DFT results

[HSE06] CsNi2SiO3(AsO4) [R-3]: calculated band gap Eg = 4.61 eV
[r2SCAN+rVV10] Y2MgO2Se2 [R-3m]: calculated band gap Eg = 2.79 eV
[r2SCAN] Ta3GaC2 [P63/mmc]: calculated band gap Eg = 0.00 eV
[HSE06] chalcopyrite LiGaTe2: calculated band gap Eg = 2.53 eV; vs experiment: band gap 2.41 eV
[r2SCAN+rVV10] HgIn2HfS6 [I41/amd]: calculated band gap Eg = 1.19 eV
[DD-RSH-CAM] Li6Be2O5 [P-1]: calculated band gap Eg = 9.40 eV
[r2SCAN] Al2TiN2 [P-6m2]: calculated band gap Eg = 0.00 eV
[HSE06] Cs18Br19 [P2/m]: calculated band gap Eg = 3.15 eV